1. intermetallic RhPt₂Sn (P4/mmm), -1.2% uniaxial deformation along [110]: DFT (r2SCAN) atomic volume 15.8 Å³ per atom
2. SnCd₂SiAs₄ (I4̄2m), +2.4% uniaxial deformation along [100]: DFT (LDA) calculated VBM–CBM gap 0.00 eV
3. PbS (F-43m): DFT (LDA) Γ-point frequency of the computational cell's topmost phonon branch 232.2 cm-1
4. In₂PBi (P3m1): BEEF-vdW atomic volume 33.6 Å³ per atom
5. intermetallic HfVAl₆ (P4/mmm): hybrid DFT (HSE06) average DOS within approximately ±0.2 eV of the Fermi level 0.214 states/eV per atom, VRH shear modulus G 103.1 GPa, VRH Young's modulus 240.8 GPa, elastic stiffness c11 227.7 GPa, elastic stiffness c12 92.31 GPa, elastic stiffness c13 48.12 GPa
6. ZnHg4S2Te3 (R3m): PET-OMat-S (machine-learned potential) (remark: without LO-TO splitting) highest Γ-point phonon frequency 279 cm-1
7. Cd₂La₄SrBaO₁₀ (I422): hybrid DFT (HSE06) calculated VBM–CBM gap 4.35 eV
8. titanium nickel antimonide TiNi₅Sb (P4/mmm): hybrid DFT (HSE06) calculated VBM–CBM gap 0.00 eV
9. intermetallic AgCuSn₄ (P4/mmm): MACE-MPA-0 (machine-learned potential) E_f 0.03 eV per atom
10. beryllium cadmium selenide BeCdSe₂ (Cm), -1.5% (010) biaxial strain: PBE0 calculated minimum direct band gap 3.321 eV
11. wurtzite indium monophosphide, -0.75% uniaxial deformation along [11̄00]: DFT (PBEsol) elastic strain energy 0.387 meV/atom, uniaxial stress (+ tensile, − compressive) -0.660 GPa
12. Sn3SiO8 (R-3): DFT (r2SCAN) calculated minimum direct band gap 2.151 eV
13. potassium gold selenide KAuSe₂ (P4/mbm), -1% (100) biaxial strain: DFT (r2SCAN) (remark: without LO-TO splitting) highest Γ-point phonon frequency 228 cm-1 [experiment: unstrained KAuSe2 (P4/mbm): highest zone-centre phonon 231 cm⁻¹ (far-infrared absorption)]
14. intermetallic Hf₂TiPt₉ (P3̄m1), -1.5% (0001) biaxial strain: DFT (r2SCAN) ε_⊥ (normal to the (0001) plane) 1.087 %
15. Mg5Se2STe2 (Cm): PBEsol+D3(BJ) hole conductivity effective mass (directional harmonic mean) 0.598 m_0, formation energy referenced to the Imm2 phases of Mg₅Se₃Te₂ and Mg₅S₃Te₂ 1.551 meV/atom
16. Hf₂Cl₄I₃Br (P1): PET-OMat-S+D3(BJ) (machine-learned potential) bulk modulus B_0 10 GPa